At the r2SCAN+rVV10 level, Rb3Zr4Se8 (R3m) shows an atomic volume of 27.9 Å^3/atom.
At the r²SCAN level, rock-salt LiF shows a r2SCAN harmonic volumetric specific heat at 298 K of 4.17 MJ/(m³·K).
At the r²SCAN level, SrCa2Cu2N3 (I4/mmm) shows a formation enthalpy of -0.62 eV per atom.
At the r²SCAN level, YTaN2 (P6_3/mmc) shows a calculated band-gap energy of 0.00 eV.
According to r²SCAN, NdZnAsO (P4/nmm) has a doping-optimised n-type power factor along the most favourable axis at 600 K for a 10 fs scattering time of 21.9 μW/(cm K²), a doping-optimized p-type power factor along the most favorable axis at 600 K for a 10 fs scattering time of 51.2 μW/(cm K²), a transport effective mass of electrons for n = 10²⁰ cm⁻³ at 600 K of 0.35 m_e, a p-type conductivity mass at 600 K and a doping level of 10²⁰ cm⁻³ of 0.62 m_e, a Nv*K* for electrons (n = 10²⁰ cm⁻³, T = 600 K) of 1.6 and a complexity factor (p-type, 10²⁰ carriers/cm³, 600 K) of 3.4.
At the r2SCAN, from the optical spectrum level, Nb3Mo2 (I4/mmm) shows a plasma frequency ωp of the free electrons of 7.44 eV.
At the r²SCAN level, LuRh2As2 (I4/mmm) shows an atomic volume of 17.1 Å^3/atom.
According to r2SCAN+rVV10, H2Si2O (Pmmn) has a formation enthalpy of -0.69 eV per atom.
According to r²SCAN, Ba2SrSi (I-4) has a formation enthalpy of -0.24 eV per atom.
According to r²SCAN, YTiVO6 (P2_1/c) has a ρ_calc of 4.74 g/cm^3 and a cohesive energy per atom of 6.62 eV per atom.
According to r²SCAN, ordered W0.5Mo0.5N2 (P-6m2) has an atomic volume of 9.5 Å^3/atom.
According to PBEsol, Reuss's bound at 300 K, Mg3Ir4Ge (Im-3m) has a bulk modulus in the Reuss approximation at room temperature calculated with the PBEsol functional of 179.8 GPa.
According to r²SCAN, hieratite (K2SiF6) has a magnetic moment of 0.00 μ_B/atom.
According to Boltzmann equation in PET-MAD, on a structure that the potential relaxed and DFT didn't, Be2BO3F (R32) (temperature: 300) has a MLIP-BTE fraction of phonon thermal conductivity arising from intermode tunneling at room temperature of 1 %, a relative contribution of four-phonon processes to the scattering of heat-carrying modes at room temperature, from the Boltzmann transport equation with a machine-learned potential of 11 % and a Λ50 at room temperature (phonon BTE, MLIP) of 11.2 nm.
According to r2SCAN+rVV10, NaBaBiCl6 (P312) has a calculated band-gap energy of 4.31 eV.
At the RPBE level, rock-salt HfN (Fm-3m) (compare: structure) shows an Eg (RPBE) of 0.00 eV. As measured, it has a band gap of 0 eV (a metal, no gap).
According to r2SCAN+rVV10, Rb2(IO3)(NO3) (Pmn2_1) has a calculated band-gap energy of 3.33 eV.
According to r2SCAN+rVV10 with independent particles and HSE06's gap, where absorption reaches 1 per μm, wurtzite ZnO (P63mc) has an optical absorption edge taken at α = 1 μm⁻¹ of 2.57 eV.
At the PBEsol, from the optical spectrum level, Ba2PtCu (P6_3/mmc) (wavelength: 633, thickness: 10) shows a plasma frequency ωp of the free electrons of 3.06 eV.
At the r2SCAN+rVV10 level, CaHI (P4/nmm) shows a ρ_calc of 3.97 g/cm^3 and a cohesive energy per atom of 3.31 eV per atom. Experimentally, it has a density of 3.65 g/cm³ (PbClF type, 298 K).
At the r²SCAN level, LiCo2O4H (P-3m1) shows a formation enthalpy of -1.50 eV per atom.
At the vdW-DF-cx level, HoSI (Pmmn) shows a formation enthalpy of -1.84 eV per atom.
At the Boltzmann equation in PET-MAD (on a structure that the potential relaxed and DFT didn't) level, SrGeTeO6 (P312) (temperature: 300) shows a Λ50 at room temperature (phonon BTE, MLIP) of 31.9 nm.
According to HSE, MgZnO2 (F-43m) has a calculated band-gap energy of 3.50 eV. In experiments on MgZnO2 (alloy, P63mc), the band gap is 4.5 eV (film).
According to r2SCAN, from the optical spectrum, Chevrel phase InMo6S8 has a plasma frequency ωp of the free electrons of 1.66 eV.
According to HSE, Ge2C (P4_2/ncm) has a calculated minimum direct energy gap of 1.92 eV.
According to isotropic Eliashberg theory in PBEsol, YRhSn (P-62m) has an isotropic Eliashberg Tc of 0.9 K.
At the HSE06, of the electrons alone, at long wavelengths level, BaC4O4 (I4/mcm) shows a birefringence of 0.186 and a refractive index n of 1.735.
According to r2SCAN+rVV10, thortveitite-type Mg2As2O7 has a magnetic moment of 0.00 μ_B/atom.
At the HSE06 with spin-orbit coupling level, Bi2TeS2 (R3m) shows an αR (VBM, HSE06) of 2.14 eV Å, a HSE06-calculated overall uniaxial share of spin polarisation at the conduction band edge of 50 %, an Eg^dir − Eg (HSE06+SOC) of 0.00 eV, an overall weight of one spin axis in the VB-edge spin texture with the HSE06 hybrid functional of 50 % and a ΔE_valley (VBM, HSE06) of 0.000 meV.
At the r2SCAN, of the electrons alone level, LiCdInO3 (C2/c) shows a refractive index n of 2.129 and a birefringence of 0.050.
According to HSE, Dy3CuSnSe7 (P6_3) (remark: 4f levels left out) has a calculated minimum direct energy gap of 1.91 eV.